When C13H17Cl2N5O2Pt in P-1 is calculated with HSE06+D3(BJ), the computed band gap is 2.6 eV.
We ran HSE06 on Sc2S2Te in Immm and found that its computed band gap is 1.6 eV.
When Mn2Fe2CoNi3 in Fmmm is calculated with PBEsol, the computed band gap is 0.0 eV.
We ran GW (G0W0@r²SCAN) on C2H6Br2SSe in P2_1/c (external pressure of 0.5 GPa) and found that its computed band gap is 4.2 eV.
We ran PBEsol on SmCoSn in P4/nmm and found that its computed band gap is 0.0 eV.
When Cs2CaZn2Te4 in C2/m is calculated with r2SCAN, the computed band gap is 1.7 eV.
We ran HSE06+D3(BJ) on C4H8N10O8 in P-1 (external pressure of 4.5 GPa) and found that its computed band gap is 3.6 eV.
When VNiSi in Pnma ((010) plane strained biaxially by -3%) is calculated with r2SCAN, the computed band gap is 0.0 eV.
When CuCNS in P6_3mc is calculated with DD-r²SCANH, the computed band gap is 4.1 eV. Experimentally, it has a band gap of 3.6 eV.
When Fe7Al in I4/mmm ((001)-plane biaxial strain: +3.6%, cell clamped out of plane) is calculated with HSE06, the computed band gap is 0.0 eV.
When Cu2CrCl6 in R3 is calculated with rev-vdW-DF2, the computed band gap is 0.0 eV.
We ran PBEsol+DMFT on Co2NiCu in P21/m (-1.5% uniaxial strain along [100]) and found that its computed band gap is 0.0 eV.
When Na2CuSbS4 in Amm2 ((001) plane strained biaxially by -3%) is calculated with PBEsol, the computed band gap is 0.0 eV.
We ran HSE03 on Cu2Ag7 in P-31m (external pressure of 12 GPa) and found that its computed band gap is 0.0 eV.
When anti-CdI2-type Ti2O (+0.5% uniaxial deformation along [0001]) is calculated with PBEsol, the computed band gap is 0.0 eV.
When Sr2OsBiO6 in R-3 is calculated with HSE12s, the computed band gap is 2.0 eV.
We ran HSE06 on Sc3CoIn in P6_3/mmc and found that its computed band gap is 0.0 eV.
When In3GaSb4 in I-42m (-1% uniaxial deformation along [110]) is calculated with PBEsol, the computed band gap is 0.0 eV.
When V2W2S7Te in P3m1 is calculated with LDA, the computed band gap is 0.0 eV.
When BaSn2O3 in C2/c (at 2 GPa) is calculated with HSE06, the computed band gap is 1.7 eV.
We ran HSE06 on PtAuPb2 in Pmma and found that its computed band gap is 0.0 eV.
When GeSe in P6_3/mmc ((10-10) plane strained biaxially by +2.4%) is calculated with HISS, the computed band gap is 0.0 eV. When unstrained GeSe (Pnma) is measured, the band gap is 1.0 eV (single crystal, optical absorption).
When GeI3 in R-3 is calculated with evGW0@r²SCAN, the computed band gap is 4.2 eV.
We ran HLE17 on Cd3GeS3Te in Amm2 ((001) plane strained biaxially by -1.5%) and found that its computed band gap is 1.6 eV.
When CsRbLi4As2 in Pmm2 is calculated with HSE06, the computed band gap is 1.4 eV.
We ran PBEsol on SrPtPb in P2_13 ((001)-plane biaxial strain: +3%, cell clamped out of plane) and found that its computed band gap is 0.0 eV.
We ran LDA on NaLiHgTe2 in I-4m2 and found that its computed band gap is 0.2 eV.
When VFe2S4 in Cm is calculated with vdW-DF-C09, the computed band gap is 0.0 eV.
We ran HSE06 on B4P3As in P3m1 (applied [11-20]–[1-100] shear of +3.6%) and found that its computed band gap is 1.2 eV.
We ran HSE06 on dolomite-type CdMgC2O6 in R-3 and found that its computed band gap is 5.7 eV.
When TaW2S6 in Cm (+1.6% uniaxial strain along [010], other dimensions held) is calculated with GAM, the computed band gap is 0.0 eV.
We ran r2SCAN on PtS2 in R-3m (external pressure of 8 GPa) and found that its computed band gap is 0.9 eV. Experiment gives PtS2 (P-3m1) at ambient pressure a band gap of 0.95 eV (layer-type structure).